Computed values

Ba4NiP2 (I-42d, No. 122) by r²SCAN → shear modulus 16 GPa, modulus of elasticity in tension 41 GPa
LaOSe (P-3m1, No. 164) by r2SCAN+rVV10 → magnetization M 0.00 μB per atom
wurtzite magnesium sulfide by r²SCAN → static dielectric constant ε_0 6.3 [measured: MgS (rock salt, Fm-3m): static permittivity 11]
hydrogen bromide (HBr) (Pnma, No. 62) by r2SCAN+D4 → E_f -0.27 eV atom⁻¹
cubic Laves phase LuCo2 (Fd-3m) by r²SCAN → volume per atom 14.7 Å^3/atom [measured: volume 15.06 Å³/atom (diffraction)]
Rb2AgAlSb2 (Ibam, No. 72) by r2SCAN+rVV10 → ΔE vs. competing phases 5 meV/atom
Cu4BeP2 (Ibam) by r²SCAN → net transport spin polarization along the majority-spin direction 0.00 %, minimum plasma frequency over all directions 1.59 eV, ħω_p (largest principal component) 2.31 eV, product of bulk resistivity and electron mean free path 49.2 10⁻¹⁶ Ω m², (ρλ)_min (best transport axis) 38.0 10⁻¹⁶ Ω m², ρλ along the worst axis 77.3 10⁻¹⁶ Ω m²
HgZn3Se4 (I-42m) by r²SCAN → bulk modulus 61 GPa